Computed values

Mg2Pb3S3Se2 in Imm2, -1% biaxial strain in the (001) plane by HSE06 → theoretical band gap Eg 0.9 eV
monoclinic AgAuNi8 in P2/m by HSE06 → theoretical band gap Eg 0.0 eV
rhombohedral Al4InN7Sc2 in R3m, +1% (0001) biaxial strain by GW (G0W0@HSE06) → theoretical band gap Eg 3.0 eV
Cr2Co3Sn2 in R3m, +1% biaxial strain in the (0001) plane by PBEsol → theoretical band gap Eg 0.0 eV
trigonal Ba3MnO6Sb2 in P-3m1, P = 6 GPa by r²SCAN+rVV10 → theoretical band gap Eg 0.0 eV
tetragonal Ag3Al2InSe6 in I-4 by PBEsol → theoretical band gap Eg 0.6 eV
tetragonal Co6PtRh in P4/mmm, -4.5% (100) biaxial strain by r²SCAN-L → theoretical band gap Eg 0.0 eV
monoclinic Ga4S7Sn in Pc, (001) biaxial strain, ε∥ = +2%, ε⊥ = 0 by HSE06 → theoretical band gap Eg 3.1 eV; vs lab value: unstrained Ga4S7Sn (Pc): band gap = 3.1 eV
tetragonal Na2Se4SnSr in I-42m by WC → theoretical band gap Eg 1.6 eV
BaSiN2O8 in C2/m by HSE06 → theoretical band gap Eg 6.1 eV
rhombohedral CoIr2Zr4 in R-3m, (0001) biaxial strain, ε∥ = +2%, ε⊥ = 0 by r2SCAN → theoretical band gap Eg 0.0 eV
87R-silicon carbide, +2.4% (0001) biaxial strain by mBEEF → theoretical band gap Eg 2.3 eV; vs lab value: unstrained SiC (6H, P63mc): band gap = 2.9 eV (300 K, indirect)
monoclinic AgAuNi2Pb4 in P2/m by HSE06 → theoretical band gap Eg 0.0 eV
FeB-type titanium monoboride by HSE06 → theoretical band gap Eg 0.0 eV; vs lab value: band gap = 0 eV (a metal, no gap)
KNa2P in R3m by PBE0 → theoretical band gap Eg 1.2 eV
tetragonal NbO6PbSn2 in P4mm by PBEsol+DMFT → theoretical band gap Eg 0.0 eV
rhombohedral BrHSTi in R3m by DSH → theoretical band gap Eg 2.1 eV
hexagonal AgCuIn in P-6m2, P = 6 GPa by PBEsol → theoretical band gap Eg 0.0 eV
monoclinic Hf3Ru4Zr in C2/m by HSE06 → theoretical band gap Eg 0.0 eV
monoclinic C14H24Si2 in C2/m, P = 0.5 GPa by r²SCAN+D3(BJ) → theoretical band gap Eg 4.8 eV
monoclinic C12F8N4S2 in C2/m, P = 3 GPa by TASK → theoretical band gap Eg 0.3 eV
tetragonal B2V3 in P4/mbm by vdW-DF-cx → theoretical band gap Eg 0.0 eV; vs lab value: band gap = 0 eV (metallic, no gap)
Ti4Mn3Rh in P4/mmm, -4.5% uniaxial strain along [110] by LDA → theoretical band gap Eg 0.0 eV
ruthenium, +1.6% (0001) biaxial strain by LDA → theoretical band gap Eg 0.0 eV; vs lab value: unstrained Ru (P63/mmc): band gap = 0 eV (a metal, no gap)
cubic BaHgSnSr in F-43m by HSE06 → theoretical band gap Eg 0.4 eV
orthorhombic CdCu2Ge3Sr2 in Amm2 by HSE06 → theoretical band gap Eg 0.0 eV
tetragonal Al3Co2 in I4/mmm, P = 4.5 GPa by PBEsol+SOC → theoretical band gap Eg 0.0 eV
monoclinic C8H8Br4 in P2_1/c by rVV10 → theoretical band gap Eg 2.9 eV
Cu2Te in Cmcm, +2% biaxial strain in the (010) plane by rVV10 → theoretical band gap Eg 0.0 eV; vs lab value: unstrained Cu2Te (phase not stated): optical gap = 1.08 eV
ilmenite-type magnesium metagermanate in R-3 by LDA → theoretical band gap Eg 4.1 eV; vs lab value: MgGeO3 (Pbca): optical gap = 5.68 eV (polycrystal, 295 K, diffuse reflectance)
hexagonal Ni3Si2Y in P6/mmm by PBEsol+DMFT → theoretical band gap Eg 0.0 eV
BaMgZn2 in R3m, -2% uniaxial strain along [0001] by r²SCAN+SOC → theoretical band gap Eg 0.0 eV